First-principles data

| formula | space group | theory | remark | result | experimental value |
|---|---|---|---|---|---|
| pyrochlore thulium stannate | - | HSE | 4f levels left out | calculated lowest direct bandgap 4.50 eV | - |
| Ba2MgAsP | C2/m | HSE | - | calculated lowest direct bandgap 1.30 eV | - |
| CrLi8O6 | P63cm | r2SCANh | - | calculated lowest direct bandgap 3.50 eV; mass density 2.45 g cm⁻³; formation energy with respect to competing phases 6 meV per atom | - |
| arsenic trisulfide (As2S3) | P-1 | HSE06+D3 | - | calculated lowest direct bandgap 1.88 eV; calculated band gap with SOC 1.79 eV; mass density 3.88 g cm⁻³; formation energy with respect to competing phases 26 meV per atom | As2S3 (monoclinic alpha (orpiment), P21/c): band gap = 2.7 eV (optical absorption); As2S3 (orpiment, P21/c): density = 3.5 g/cm³ (specific gravity of mineral); As2S3 (phase not stated): smallest direct gap = 2.9 eV (single crystal, 10 K, strong direct-transition edge, optical absorption) |
| GeHg2O4 | Pnma | HSE | - | calculated lowest direct bandgap 1.48 eV | - |
| Ba3CF7O3Sc | Cmcm | HSE | - | calculated lowest direct bandgap 7.21 eV | - |
| O6TaTbTi | Pmn21 | HSE | 4f levels left out | calculated lowest direct bandgap 4.77 eV; calculated band gap with SOC 4.72 eV | - |
| SnSr2 | Pnma | HSE | - | calculated lowest direct bandgap 0.59 eV; calculated band gap with SOC 0.56 eV | - |
| AgTe2Y | R-3m | HSE | - | calculated lowest direct bandgap 2.47 eV | - |
| TaV2O6 | P1 | HSE | - | calculated lowest direct bandgap 2.60 eV; mass density 6.13 g cm⁻³; formation energy with respect to competing phases 79 meV per atom | - |
| SrZn(CO3)2 | R-3 | HSE | - | calculated lowest direct bandgap 6.81 eV; calculated band gap with SOC 6.09 eV | - |
| BaY2NiO5 | Immm | HSE | - | calculated lowest direct bandgap 3.85 eV | band gap = 2.3 eV (photoemission and inverse photoemission) |
| Mn2O7PV | Cm | r2SCAN+U | - | calculated lowest direct bandgap 1.61 eV | - |
| Li4Cr3Ti3V2O16 | Cm | HSE | - | calculated lowest direct bandgap 2.09 eV | - |
| PtAsP | P213 | HSE | - | calculated lowest direct bandgap 1.79 eV | - |
| Ca2O4V | P21/c | r2SCAN+U | - | calculated lowest direct bandgap 0.98 eV | - |
| rhombohedral BiAlO3 | R3c | HSE | - | calculated lowest direct bandgap 4.22 eV; calculated band gap with SOC 3.82 eV; mass density 8.49 g cm⁻³; formation energy with respect to competing phases 70 meV per atom | density = 8.201 g/cm³ (perovskite, from unit-cell volume) |
| Cd2GeAs4 | Pnma | HSE | - | calculated lowest direct bandgap 0.92 eV | - |
| silver dimolybdate (Ag2Mo2O7) | P-1 | HSE | - | calculated lowest direct bandgap 2.49 eV; calculated band gap with SOC 2.37 eV | smallest direct gap = 2.71 eV (diffuse reflectance), band gap = 2.63 eV (diffuse reflectance) |
| GdI6Sb | R3 | HSE | - | calculated lowest direct bandgap 3.28 eV | - |
| NaCuMnSe2 | P3m1 | HSE | - | calculated lowest direct bandgap 1.84 eV | - |
| m-lithium zirconate | - | PBE0 | - | calculated lowest direct bandgap 6.35 eV; mass density 4.20 g cm⁻³; formation energy with respect to competing phases 8 meV per atom | smallest direct gap = 5.5 eV (powder, UV-vis diffuse reflectance), density = 4150 kg/m³ (298 K, theoretical density) |
| potassium sodium hexafluorosilicate (KNaSiF6) | Pnma | HSE | - | calculated lowest direct bandgap 9.77 eV | - |
| CaLa2GeO6 | R-3 | HSE | - | calculated lowest direct bandgap 6.50 eV; mass density 6.17 g cm⁻³; formation energy with respect to competing phases 87 meV per atom | - |